AgCoO2 (R-3m): calculated and measured properties

Lattice constant c
- calculated, PBEsol: 18.34 Å
- calculated, r2SCAN: 17.79 Å
- experiment: 18.336 Å (3-layer polytype, powder)

Lattice constant a
- calculated, PBEsol: 2.801 Å
- calculated, r2SCAN: 2.841 Å
- experiment: 2.873 Å (3-layer polytype, powder)